First-principles data

tetragonal GdCoPb5 (P4/mmm), -1% biaxial strain in the (001) plane | SevenNet-l3i5 (machine-learned potential) | E_strained − E_unstrained 1.196 meV per atom | average in-plane stress (σxx + σyy)/2 (tensile > 0) -0.729 GPa
InBPSb (P3m1) | BEEF-vdW | lowest Γ-point phonon frequency excluding acoustic modes (imaginary reported as negative) 56.53 cm-1
orthorhombic Nb16CuPt (Cmmm), +1.6% biaxial strain in the (010) plane | r2SCAN | average volume per atom 17.7 Å3/atom
trigonal Ba2SrFe3O9 (P-3m1) | TM | total magnetic moment per atom 0.72 μ_B/atom
SnGeS2Se2 (Cm), +2% biaxial strain in the (100) plane | AK13 (remark: doubtful) | hole eff. mass (directional harmonic avg.) 0.851 m0
metallic silver, +1.5% biaxial strain in the (111) plane | r2SCAN | density of states N(E) averaged over approximately EF ± 0.2 eV 0.260 states/eV per atom | mean Fermi velocity ⟨vF⟩ 14.67 10⁵ m/s
monoclinic C3H9ClSi (P21/m) | PET-OMat-S+D3(BJ) (machine-learned potential) | average volume per atom 10.8 Å3/atom; vs lab value: volume = 11.72 Å³/atom (157 K, diffraction)
triclinic W2Mo4AlGa (P-1), P-1 order | N12 (remark: doubtful: it includes the strain energy of another functional's geometry) | ΔEf -0.20 eV per atom
C14H12Cl6Si2 (P-1), +1.5% biaxial strain in the (001) plane | HSE06+D3 (remark: doubtful) | hole eff. mass (directional harmonic avg.) 4.939 m0
tetragonal UPAs (P4/nmm) | PET-OMat-S (machine-learned potential) (remark: without LO-TO splitting) | highest-frequency Γ mode without LO–TO splitting 282 cm-1
tetragonal V4Mo3Co (P4/mmm) | SCAN+rVV10 | calculated band gap Eg 0.00 eV
CePtIn2 (Cmcm) | PBEsol | spin polarisation near the Fermi level 73.94 % | maximum site-projected spin moment 0.550 μB
rhombohedral Ni5CuSb2 (R-3m), R-3m order with 50% unlike pairs | optPBE-vdW | density of states N(E) averaged over approximately EF ± 0.4 eV 0.843 states/eV per atom
triclinic CaLa3Pt2Si2 (P1) | HSE06 (remark: doubtful: it includes the strain energy of another functional's geometry) | ΔEf -0.97 eV per atom
TlNaZn3O4 (Cm) | PBEsol | me* 0.80 m0
triclinic C6H8O4 (P1), +3.6% biaxial strain in the (010) plane | HSE06+D3 (remark: doubtful) | me* 2.95 m0